DFT results

Cu<sub>2</sub>Ga<sub>2</sub>Se<sub>3</sub>S (space group C2), under an applied pressure of 4 GPa | HISS | calculated band gap E<sub>g</sub> 2.4 eV [measured: CuGaS0.5Se1.5 (alloy, I-42d) at ambient pressure: optical gap 1.67 eV (absorption)]
rock-salt CsF (space group Fm-3m), +1.5% biaxial strain in the (001) plane | HSE06@PBE | calculated band gap E<sub>g</sub> 7.3 eV [measured: unstrained CsF (rock salt, Fm-3m): band gap 9.8 eV (mostly low-temperature values)]
HfSiCSn (space group R3m) | HSE | calculated band gap E<sub>g</sub> 0.0 eV
Sn<sub>4</sub>S<sub>5</sub> (space group I4/m), +2.4% equibiaxial strain in (110) | HSEsol | calculated band gap E<sub>g</sub> 0.0 eV
Y<sub>2</sub>In<sub>3</sub>Ga<sub>3</sub>N<sub>8</sub> (space group P3m1) | r²SCAN | calculated band gap E<sub>g</sub> 0.9 eV
SrCaBi<sub>4</sub>O<sub>8</sub> (space group Cm) | rVV10 | calculated band gap E<sub>g</sub> 2.3 eV
LaPdGa<sub>2</sub>Si (space group I4mm) | TM | calculated band gap E<sub>g</sub> 0.0 eV
CdHgVO<sub>4</sub> (space group Cm) | optB88-vdW (remark: doubtful: the gap is so narrow that the bands may be crossed or inverted) | calculated band gap E<sub>g</sub> 0.0 eV
FeIr3 (space group I4/mmm) | PBEsol+DMFT | calculated band gap E<sub>g</sub> 0.0 eV
Cs<sub>5</sub>CuSb<sub>2</sub> (space group R-3m) | HSE | calculated band gap E<sub>g</sub> 1.5 eV
CdZn3Se3Te (space group P3m1) | r²SCAN+rVV10 | calculated band gap E<sub>g</sub> 0.3 eV
SrPbO2 (space group Pmmn), on the lattice of SrSnO2 | HSE | calculated band gap E<sub>g</sub> 2.1 eV
Cs<sub>2</sub>PbSe<sub>2</sub>O<sub>8</sub> (space group R-3m), at the lattice parameters of Rb<sub>2</sub>PbSe<sub>2</sub>O<sub>8</sub> | r²SCAN | calculated band gap E<sub>g</sub> 4.3 eV
Pt<sub>3</sub>Pd (space group I4/mmm) | r²SCAN+SOC | calculated band gap E<sub>g</sub> 0.0 eV
ordered Ga<sub>0.25</sub>Al<sub>0.75</sub>Sb (space group P-4m2) | sX-LDA | calculated band gap E<sub>g</sub> 1.1 eV
2H-germanium | r²SCAN (remark: doubtful: the gap is so narrow that the bands may be crossed or inverted) | calculated band gap E<sub>g</sub> 0.1 eV
InGa3N4 (space group R3m), +1.5% shear strain between [1-100] and [11-20] | HSE | calculated band gap E<sub>g</sub> 1.7 eV [measured: In0.25Ga0.75N (alloy, wurtzite, P63mc): band gap 2.71 eV (film, spectroscopic ellipsometry)]
wurtzite AlN (space group P63mc), -1% uniaxial strain along [0001] | SCAN+rVV10 | calculated band gap E<sub>g</sub> 4.9 eV [measured: unstrained AlN (wurtzite, P63mc): band gap 6.2 eV (298 K)]
Sb<sub>5</sub>AlN<sub>3</sub>P<sub>3</sub> (space group P3m1), at the lattice parameters of In<sub>5</sub>AlN<sub>3</sub>P<sub>3</sub> | sX-LDA | calculated band gap E<sub>g</sub> 0.0 eV
FeCd<sub>2</sub>Ag (space group P4/mmm), +1% equibiaxial strain in (001) | PBEsol+DMFT | calculated band gap E<sub>g</sub> 0.0 eV
MnCoNi<sub>4</sub> (space group Pmm2), under an applied pressure of 20 GPa | rVV10 | calculated band gap E<sub>g</sub> 0.0 eV
Rb<sub>3</sub>Cr<sub>3</sub>Te<sub>5</sub>S (space group Cm) | HSE | calculated band gap E<sub>g</sub> 0.9 eV
ScBiO3 (space group C2/m) | HSE | calculated band gap E<sub>g</sub> 3.3 eV
V2O5 (space group P-1) | vdW-DF-cx | calculated band gap E<sub>g</sub> 1.7 eV [measured: V2O5 (Pmmn): band gap 2.3 eV]